DFT results

When trigonal RbAgPtF6 (P312, trigonal) is calculated with PBEsol (remark: without LO-TO splitting), the highest optical phonon frequency at Γ is 566 cm⁻¹.

We ran Stillinger-Weber (force field) on Zn3Se2Te (P3m1) and found that its G_VRH is 32.40 GPa, its Hill Young's modulus EH is 85.30 GPa, its second-order elastic constant C11 is 140.8 GPa, its second-order elastic constant C12 is 65.50 GPa, its second-order elastic constant C13 is 46.76 GPa and its second-order elastic constant C33 is 107.9 GPa.

When LaH2Br (R-3m) (at 6 GPa) is calculated with HSE06+D3, the calculated lowest direct bandgap is 3.652 eV.

We ran PBEsol on tetragonal Ag2HgSiTe4 (I-42m, tetragonal) and found that its ΔEf is -0.1 eV per atom.

When orthorhombic ZrRhAl2 (Cmcm, orthorhombic) is calculated with r2SCAN, the ΔEf is -0.9 eV per atom.

We ran r2SCAN on rhombohedral Pb2Zn3S3Te2 (R3m, rhombohedral) (remark: without LO-TO splitting) and found that its highest optical phonon frequency at Γ is 299 cm⁻¹.

When monoclinic ZrPt2S2Se4 (C2/m, monoclinic) is calculated with LDA, the volume per atom is 20 Å^3/atom.

When rhombohedral BaPdZn2 (R-3m, rhombohedral) ((0001) plane strained biaxially by +2.4%) is calculated with PET-OMAD-S (machine-learned potential), the min. optical phonon freq. at Γ (imag. as negative) is 57.32 cm⁻¹.

When Zr2Ti2CoIrSi4 (C222) is calculated with HSE06, the density of states N(E) averaged over approximately EF ± 0.2 eV is 0.373 states/eV per atom, the spin polarization around the Fermi energy is 21.51 % and the maximum local spin moment is 1.675 μB.

We ran PET-OMat-S+D3(BJ) (machine-learned potential) on K2SnSeTe (P21/m) and found that its elastic Debye temperature θD is 146.5 K.

When RbSnSb (R3m) is calculated with PBEsol, the G_VRH is 14.04 GPa, the Hill Young's modulus EH is 35.02 GPa, the second-order elastic constant C11 is 45.33 GPa, the second-order elastic constant C12 is 14.79 GPa and the second-order elastic constant C13 is 12.18 GPa.

We ran PBEsol on trigonal YZrAu2Ge2 (P3m1, trigonal) and found that its density of states N(E) averaged over approximately EF ± 0.2 eV is 0.562 states/eV per atom, its G_VRH is 44.68 GPa, its Hill Young's modulus EH is 118.4 GPa, its second-order elastic constant C11 is 203.3 GPa, its second-order elastic constant C12 is 101.2 GPa and its second-order elastic constant C13 is 91.36 GPa.

When BeGeN2 (I-42d) (+0.8% biaxial strain in the (001) plane) is calculated with PBEsol on HSE06 bands + spin-orbit coupling, the orientation-averaged electron mobility at room temperature is 615.3 cm²/Vs, the electron mobility at room temperature averaged over directions in the strained plane is 738.2 cm²/Vs, the electron mobility μe normal to the strain plane at room temperature is 369.6 cm²/Vs, the Tr(μh)/3 at room temperature is 95.43 cm²/Vs, the average μh in the strain plane at room temperature is 96.22 cm²/Vs and the out-of-plane hole mobility at room temperature (normal to the strain plane) is 93.87 cm²/Vs.

When Ba2GeO4 (I4/mmm) (+1% uniaxial strain along [001]) is calculated with r2SCAN, the volume per atom is 15 Å^3/atom.

We ran LDA on orthorhombic Ag2Al (Cmmm, orthorhombic) (remark: without LO-TO splitting) and found that its highest optical phonon frequency at Γ is 250 cm⁻¹.

We ran PET-MAD-S 1.6 (machine-learned potential) on ScIr3Al2 (P4/mmm) and found that its bulk modulus B is 199 GPa.

We ran r2SCAN+D3(BJ) on LiO8 (P-1) and found that its bulk modulus B is 37 GPa.

When monoclinic Rb2CsKAg4Te4 (C2/m, monoclinic) is calculated with HSE06, the min. optical phonon freq. at Γ (imag. as negative) is 30.64 cm⁻¹.

When trigonal CsLiGeF6 (P312, trigonal) ((0001) plane strained biaxially by +3%) is calculated with HSE06, the calculated lowest direct bandgap is 8.447 eV, the ΔE vs. the undeformed cell is 4.542 meV per atom and the average of the two in-plane principal stresses (tension taken as positive) is 1.342 GPa.

When orthorhombic HfTaV2C4 (Cmmm, orthorhombic) is calculated with MS0, the volume per atom is 10 Å^3/atom.

When tetragonal Be2SSe (P-4m2, tetragonal) is calculated with HSE06, the calculated bandgap is 3.4 eV.

We ran r2SCAN on MgZnO2 (P-4m2) (at 20 GPa) and found that its calculated bandgap is 3.0 eV. Experiment gives MgZnO2 (alloy, P63mc) a band gap of 4.5 eV (film).

When orthorhombic La2RhPd (Amm2, orthorhombic) is calculated with HISS, the volume per atom is 25 Å^3/atom.

When tetragonal CaHfPt2Sn (I-4m2, tetragonal) is calculated with rev-vdW-DF2, the volume per atom is 22 Å^3/atom.

We ran HSE06 on tetragonal YLuV2Se8 (I-4, tetragonal) and found that its calculated lowest direct bandgap is 0.877 eV.

When tetragonal WRuCo2 (P4/mmm, tetragonal) is calculated with PBEsol, the ΔEf is -0.1 eV per atom.

We ran r2SCAN+D3(BJ) on CaAgSeCl (R-3m) and found that its volume per atom is 24 Å^3/atom.

We ran HSE03 on cubic ZrPtNi4 (F-43m, cubic) and found that its density of states N(E) averaged over approximately EF ± 0.2 eV is 0.630 states/eV per atom, its G_VRH is 96.88 GPa, its Hill Young's modulus EH is 252.5 GPa, its second-order elastic constant C11 is 337.8 GPa, its second-order elastic constant C12 is 151.7 GPa and its second-order elastic constant C44 is 99.55 GPa.

When trigonal HfPtSe3Te (P3m1, trigonal) ((0001) plane strained biaxially by +0.75%) is calculated with LDA (VWN), the density of states N(E) averaged over approximately EF ± 0.2 eV is 0.159 states/eV per atom.

We ran r2SCAN on trigonal Sc2GaAlN4 (P3m1, trigonal) and found that its volume per atom is 13 Å^3/atom.

When tetragonal InB3N4 (P-4m2, tetragonal) is calculated with r2SCAN, the volume per atom is 8 Å^3/atom.

We ran HSE06 on tetragonal MgZnSi2N4 (I-4, tetragonal) and found that its calculated bandgap is 4.6 eV.